Computed values

DD-r²SCANH with spin-orbit coupling gives Ga₃Zn₂Li₂P₅ (I4̄m2) a calculated E_gap of 1.79 eV. HSE06 predicts that Ba3SrTa2O9 (P-3m1) has a calculated E_gap of 4.95 eV. r2SCAN gives PtGe2O6 (P42/mnm) (temperature: 300, grain: 20) a lattice contribution to the thermal conductivity at 300 K, maximized over direction (Boltzmann equation, r2SCAN functional) of 43.86 W/m·K, an isotropic average of the lattice thermal conductivity tensor at 300 K without isotopic disorder (phonon Boltzmann equation, r2SCAN meta-GGA) of 36.97 W/m·K, a 4-phonon to total scattering rate ratio for heat-carrying modes (phonon BTE, r2SCAN, 300 K) of 4 % and a phonon mean free path at which the normalized cumulative κL reaches 0.5 (BTE with r2SCAN, T = 300 K) of 89.7 nm. r²SCAN+rVV10, from the optical spectrum gives Bi₂TlNa (Fm3̄m) a Drude plasma frequency of 6.03 eV. rev-vdW-DF2 gives Hf2B2Bi (P-6m2) a cell volume per atom of 15.2 Å³/atom. HSE06 predicts that K₂ClF₆H (C2/m) has a calculated minimum vertical gap between the valence and conduction bands of 6.01 eV, a crystallographic density Dx of 2.40 g/cm^3 and a formation energy with respect to competing phases of 12 meV atom⁻¹. As measured, HgI (I4/mmm) has a band gap of 2.37 eV (at 300 K, by optical absorption, on a single crystal). HSE06+D3 predicts that HgI (R-3m) has a calculated E_gap of 2.39 eV. r²SCAN+rVV10 predicts that KBr₃ (Pbcn) has a magnetization M of 0.00 μ_B/atom. When Cu2GeSe3 (Cc) is measured, the volume is 21.48 Å³/atom (293 K, diffraction). r2SCAN gives orthorhombic Cu2GeSe3 (Imm2) a cell volume per atom of 21.6 Å³/atom. r²SCAN+rVV10 gives PtLi₂H₆ (Fm3̄m) a mean refractive index change per unit pressure of 20.80 10⁻³ per GPa, a highest photoelastic stress coefficient of 5.62 per TPa, a maximum acousto-optic figure of merit M2 for longitudinal waves of 12.2 10⁻¹⁵ s³/kg and a maximum Brillouin figure of merit n⁷p²/(ρv) of 230 10⁻⁹ m² s/kg. HSE06 gives Be₂Li₃I₇ (C2) a calculated minimum vertical gap between the valence and conduction bands of 4.93 eV and a calculated band gap with SOC of 4.49 eV. isotropic Eliashberg theory in PBEsol predicts that ZnMo₃ (Pm3̄n) has a superconducting Tc within the isotropic approximation to Eliashberg theory of 4.8 K. r2SCAN gives Na6BiTeF (F-43m) a formation energy per atom of -1.17 eV atom⁻¹. r2SCAN predicts that Cs2S2O7 (C2) has a crystallographic density Dx of 3.15 g/cm^3, a formation energy with respect to competing phases of 14 meV atom⁻¹ and an E_coh of 4.26 eV atom⁻¹. r²SCAN with independent particles and HSE06's gap gives ordered Na₀.₅Li₀.₅As (P2₁/c) a theoretical maximum solar cell efficiency for a film 100 nm thick of 17.7 %. r²SCAN+rVV10 gives Ti₂CSb₂ (R3̄m) a cell volume per atom of 18.7 Å³/atom. PBEsol, of the electrons alone, at long wavelengths gives wolframite-type NbScO₄ a n of 2.339 and a Δn of 0.131. r2SCAN gives TlSc₃N (Pm3̄m) a r2SCAN electron-phonon resistivity at 300 K in the lowest-resistivity direction of 22.22 micro-ohm cm, a resistivity anisotropy ρ_max/ρ_min (r2SCAN) of 1, a phonon contribution to the resistivity at 77 K (Ziman formula, r2SCAN meta-GGA) of 1.74 micro-ohm cm, a temperature coefficient of resistivity (TCR) due to electron-phonon scattering at 300 K, calculated with r2SCAN of 0.42 % per K, a r2SCAN Drude scattering time τ at 300 K of 25.6 fs and a plasma energy ħω_p (r2SCAN) of 2.93 eV. r²SCAN, averaged at 300 K predicts that melilite-type ZnCa₂Si₂O₇ has an avg. mh* of 3.71 mₑ. DD-r²SCANH with spin-orbit coupling gives SrNb2Se4 (Pmn21) a calculated E_gap of 1.02 eV. Experimentally, Ga2S3 (Cc) has a cohesive energy of 3.92 eV per atom (heats of formation). Experimentally, Ga2S3 (monoclinic, Cc) has a density of 3.7 g/cm³ (298 K). r²SCAN+rVV10 predicts that Ga2S3 (Cm) (no spin) has a crystallographic density Dx of 4.08 g/cm^3 and an E_coh of 3.78 eV atom⁻¹. r2SCAN predicts that Al₄NiLa (Cmcm) has a cell volume per atom of 18.4 Å³/atom. As measured, TiBe1.5Cu0.5 (alloy, Fd-3m) has a saturation moment per atom of 0.08 μB (from spontaneous magnetization). r2SCAN gives Ti2CuBe3 (R-3m) a magnetization M of 0.39 μ_B/atom. r²SCAN+rVV10 gives Bi₄InLa₂ (P4̄m2) a formation energy per atom of -0.75 eV atom⁻¹. r²SCAN+rVV10 gives SbSeCl (Pnma) a formation energy per atom of -0.66 eV atom⁻¹. r2SCAN gives Zn₂Rb₂O₃ (Pbam) a crystallographic density Dx of 4.39 g/cm^3, a formation energy with respect to competing phases of 95 meV atom⁻¹ and an E_coh of 3.27 eV atom⁻¹. r²SCAN+rVV10 predicts that KAlBr4 (I41/a) has a crystallographic density Dx of 3.28 g/cm^3 and an E_coh of 3.32 eV atom⁻¹. PBEsol against the same mixture gives Cu₂Li₃SbO₆ (C2/m) (compare: mixture) a ΔE vs. competing-phase mixture (PBEsol) of 57 meV atom⁻¹. the Bethe-Salpeter equation (on r²SCAN's bands, from G0W0's gap) gives GeMoN2S (P3m1) (gap: G0W0) a calculated E_opt (lowest bright exciton, QP gap from G0W0) of 2.10 eV. G0W0@r²SCAN predicts that WKO₂N (C2/c) (start: r²SCAN) has a smallest direct quasiparticle gap from G0W0 on top of r2SCAN of 5.04 eV and a r2SCAN-based G0W0 direct–fundamental gap difference of 0.06 eV. r2SCAN gives VLiSe₂ (P6₃/mmc) a magnetization M of 0.00 μ_B/atom. r2SCAN gives Ga₃Ca₄Si₅ (P6̄m2) a reflectivity at 555 nm of 32 %, a luminous transmittance in daylight (10 nm film) of 47 % and a reflectance difference between polarizations at 555 nm of 11 points.